Simulation summary

zinc germanium nitride [P-6m2, No. 187]
functional: LDA
volume: 12 Å³ per atom
lab value: ZnGeN2 (Pna21): volume 11.40 Å³/atom (diffraction)

HfSi2C2Sn [P3m1, No. 156]
functional: MACE-MPA-0 (machine-learned potential)
volume: 16 Å³ per atom

PbTiO2Te [I4mm, No. 107]
functional: GGA-PBE
volume: 18 Å³ per atom

SrSnHfZrO6 [R3m, No. 160], (0001) biaxial strain, ε = -0.5%
functional: GGA-PBE
volume: 15 Å³ per atom

MoAsBr [R3m], at 1 GPa
functional: PET-MAD-S 1.6+D3(BJ) (machine-learned potential)
volume: 20 Å³ per atom

Zr2O3S [Pmm2]
functional: SevenNet-0+D3(BJ) (machine-learned potential)
remark: doubtful: it relaxed to a cell whose proportions differ from the given one's by over 8%
volume: 16 Å³ per atom

W3MoSe4Te4 [Pmm2, No. 25], (010) biaxial strain, ε = +3%
functional: PET-OMat-S+D3(BJ) (machine-learned potential)
volume: 23 Å³ per atom

Mn2NiO3 [P-3m1], -2.4% uniaxial strain along [0001]
functional: GGA-PBEsol
volume: 10 Å³ per atom

GaAlAs2 [C222, No. 21]
functional: GFN1-xTB (tight binding)
volume: 23 Å³ per atom

SiSbAsO7 [P63, No. 173], (11-20) biaxial strain, ε = +0.8%
functional: GGA-PBE
volume: 15 Å³ per atom

BiSb3Se3Te3 [R3m], -1.6% uniaxial strain along [100]
functional: PBE+D3
volume: 31 Å³ per atom

InGa3Te2Se2 [P3m1, No. 156], (0001) biaxial strain, ε = -0.8%
functional: PBE+D4
volume: 28 Å³ per atom

BaIn4Si3 [P4/mmm, No. 123], +2.4% [100] uniaxial strain
functional: PET-MAD-S 1.6 (machine-learned potential)
volume: 26 Å³ per atom

In5GaNAs5 [Cm, No. 8]
functional: SCAN
volume: 25 Å³ per atom

simple cubic bismuth [Pm-3m, No. 221]
functional: vdW-DF
volume: 38 Å³ per atom
lab value: Bi (R-3m): volume 35.39 Å³/atom (diffraction)

Sc2ZrAs2S2 [Pmmm, No. 47], (010) biaxial strain, ε = -1.5%
functional: SevenNet-l3i5 (machine-learned potential)
volume: 21 Å³ per atom

delta′-niobium nitride [P63/mmc, No. 194], -1% [0001] uniaxial strain
functional: optB88-vdW
volume: 11 Å³ per atom
lab value: unstrained NbN (P63/mmc): volume 10.55 Å³/atom (diffraction)

Cs2FCl [R-3m]
functional: GGA-PBEsol
volume: 33 Å³ per atom

Cd3SeTe2 [C222, No. 21]
functional: r²SCAN
volume: 29 Å³ per atom

MgBa2Ca2Pd3O8 [P4/mmm, No. 123]
functional: MACE-MPA-0 (machine-learned potential)
volume: 16 Å³ per atom

GaAlSb2 [P3m1]
functional: GGA-PBEsol
volume: 29 Å³ per atom

Sr6CN2Te [P4/mmm]
functional: GGA-PBE
volume: 26 Å³ per atom

Ru4Co [R-3m, No. 166], (0001) biaxial strain, ε = +1.2%
functional: GGA-PBE
volume: 14 Å³ per atom

Ni2GaAl [P4/mmm, No. 123], (110) biaxial strain, ε = +2%
functional: GGA-PBE
volume: 12 Å³ per atom